DFT results

Within optB88-vdW, GeSi2C2Sn (space group Cm) is found to have a theoretical bandgap energy of 0.00 eV.
tetragonal Li$_4$NH (space group I4$_1$/a) (+2% biaxial strain in the (100) plane, other dimensions held) was studied in PBE, where its harmonic mean of the directional hole effective masses equals 2.545 m_e.
Within BLYP, SiGe5N8 (space group Pm) is found to have an electron effective mass m* of 0.30 m_e.
orthorhombic TiSiO$_4$ (space group Pmn2$_1$) was studied in MACE-MPA-0 (machine-learned potential), where its volume per atom equals 9.3 Å3/atom.
A sheet of TiPt$_2$S$_2$Se$_4$ (-2% uniaxial strain along a shortest lattice vector) was studied in GFN1-xTB (tight binding), where its harmonic mean of the directional hole effective masses equals 0.652 m_e, its E(ε) − E(0) equals 1.928 meV atom⁻¹ and its uniaxial stress (tension positive) equals -0.831 N/m.
CeNi5 (space group P6/mmm) (at 12 GPa, started as Cccm) was studied in PBEsol, where its volume per atom equals 12.4 Å3/atom. As measured, CeNi5 (P6/mmm) at ambient pressure has a volume of 13.62 Å³/atom (diffraction).
Within GFN1-xTB (tight binding), monoclinic ordered Hf$_{0.25}$Ti$_{0.75}$O$_2$ (space group P2) (+2% uniaxial strain along [001]) is found to have an E(ε) − E(0) of 2.325 meV atom⁻¹ and a longitudinal stress in uniaxial tension (+) or compression (−) of 3.774 GPa.
Within WC, trigonal Bi$_2$SbSe$_3$ (space group P$\bar{3}$m1) (remark: doubtful: it includes the strain energy of another functional's geometry) is found to have an E$_{form}$ of -0.15 eV atom⁻¹.
triclinic ordered ZrBr$_{2.5}$Cl$_{1.5}$ (space group P1) was studied in PET-OMat-S+D3(BJ) (machine-learned potential), where its volume per atom equals 30.9 Å3/atom.
Within PBE, trigonal lead mercury sulfide PbHgS$_2$ (space group P3m1) (remark: without LO-TO splitting) is found to have an ω$_{max}$(Γ) of 247 cm^-1.
Within LDA, orthorhombic TlSbSTe (space group Pmm2) (remark: doubtful: it includes the strain energy of another functional's geometry) is found to have an E$_{form}$ of -0.09 eV atom⁻¹.
HfGeO4 (space group P-4m2) was studied in PBEsol (remark: doubtful: it includes the strain energy of another functional's geometry), where its E$_{form}$ equals -2.39 eV atom⁻¹.
Within r2SCAN, beta-SiC is found to have an E$_{form}$ of -0.36 eV atom⁻¹. As measured, it has a formation enthalpy of -65.3 kJ/mol (cubic, beta, 298.15 K).
Within PBEsol, NbMoO5 (space group Amm2) (-1.5% biaxial strain in the (001) plane) is found to have a volume per atom of 13.2 Å3/atom.
Within SevenNet-0 (machine-learned potential), a sheet of VNi3Te8 (+2.25% biaxial strain in its plane) is found to have an E(ε) − E(0) of 2.605 meV atom⁻¹ and an avg. in-plane σ$_{2D}$ (tension > 0) of 0.461 N/m.
monoclinic GeO$_2$ (space group C2/c) (+1% biaxial strain in the (001) plane) was studied in PBEsol, where its E(ε) − E(0) equals 0.353 meV atom⁻¹ and its average in-plane stress (tensile positive) equals 0.687 GPa.
Within LDA, trigonal WMoSeTe$_3$ (space group P3m1) (+1% biaxial strain in the (0001) plane, other dimensions held) is found to have a theoretical bandgap energy of 0.47 eV.
Within r2SCAN, hexagonal WOTe (space group P$\bar{6}$m2) is found to have a theoretical bandgap energy of 0.00 eV.
Within rev-vdW-DF2, trigonal lead germanide Pb$_5$Ge$_{11}$ (space group P3m1) (+3% biaxial strain in the (0001) plane) is found to have a D(E) averaged from about 0.4 eV below to about 0.4 eV above E$_F$ of 0.228 states/eV per atom.
Within r2SCAN, tetragonal GeScSbSe$_2$Te$_2$ (space group I$\bar{4}$m2) is found to have an E$_{form}$ of -0.58 eV atom⁻¹.
Within PET-OMat-S (machine-learned potential), tetragonal SbTe$_4$ (space group P4/mcc) (+0.8% biaxial strain in the (001) plane) is found to have an E(ε) − E(0) of 1.021 meV atom⁻¹ and an average in-plane stress (tensile positive) of 0.564 GPa.
monoclinic HfZrSiTa (space group Pm) was studied in r2SCAN, where its D(E) averaged from about 0.2 eV below to about 0.2 eV above E$_F$ equals 0.842 states/eV per atom.
rhombohedral ordered In$_{0.5}$Al$_{0.5}$Sb (space group R3m) was studied in LDA, where its E$_{form}$ equals -0.10 eV atom⁻¹.
rhombohedral Pd$_3$TeO$_6$ (space group R3) was studied in CHGNet 0.3.0 (machine-learned potential) (remark: doubtful: it relaxed to a cell whose proportions differ from the given one's by over 8%), where its C$_{11}$ equals 189.8 GPa, its C$_{12}$ equals 187.0 GPa, its C$_{13}$ equals 126.3 GPa, its C$_{33}$ equals 153.2 GPa and its C$_{44}$ equals 5.91 GPa.